Computed values

With DFT-PBEsol, we obtain for La3RhPt2In3 [P-62m, No. 189] a volume per atom of 23 Å^3/atom.
With DFT-r2SCAN, we obtain for Ca2Fe2P2CN [Imma] a volume per atom of 14 Å^3/atom.
Calculations on Ti2CuNiAl10 [Pm] with DFT-PBEsol yield a volume per atom of 15 Å^3/atom.
In the lab, Ta2PdS6 (C2/m) shows a volume of 19.25 Å³/atom (diffraction). With rVV10, we obtain for Ta2PdS6 [C2/m] a volume per atom of 20 Å^3/atom.
Calculations on Ba2SrAg [Pnma, No. 62] with MACE-MPA-0 (machine-learned potential) yield a volume per atom of 47 Å^3/atom.
In the lab, RaF2 (Fm-3m) shows a volume of 21.65 Å³/atom (diffraction). Calculations on RaF2 [Fm-3m] with DFT-PBEsol yield a volume per atom of 21 Å^3/atom.
Calculations on Ti2Mo6Al [C2/m, No. 12] with DFT-r2SCAN yield a volume per atom of 16 Å^3/atom.
Calculations on LiAg3Cu2P2S8 [C2] with DFT-r2SCAN yield a volume per atom of 19 Å^3/atom.
Calculations on MgCd2S2Se [Cm] with DFT-r2SCAN yield a volume per atom of 26 Å^3/atom.
With DFT-r2SCAN, we obtain for ScTi3AsP [Amm2, No. 38] a volume per atom of 16 Å^3/atom.
Calculations on VP2S6 [R3] with PET-OMat-S+D3(BJ) (machine-learned potential) yield a volume per atom of 20 Å^3/atom.
Calculations on NbRh2Zn [I4/mmm, No. 139] with PET-MAD-S 1.6 (machine-learned potential) (remark: doubtful: it relaxed to a cell whose proportions differ from the given one's by over 8%) yield a volume per atom of 15 Å^3/atom.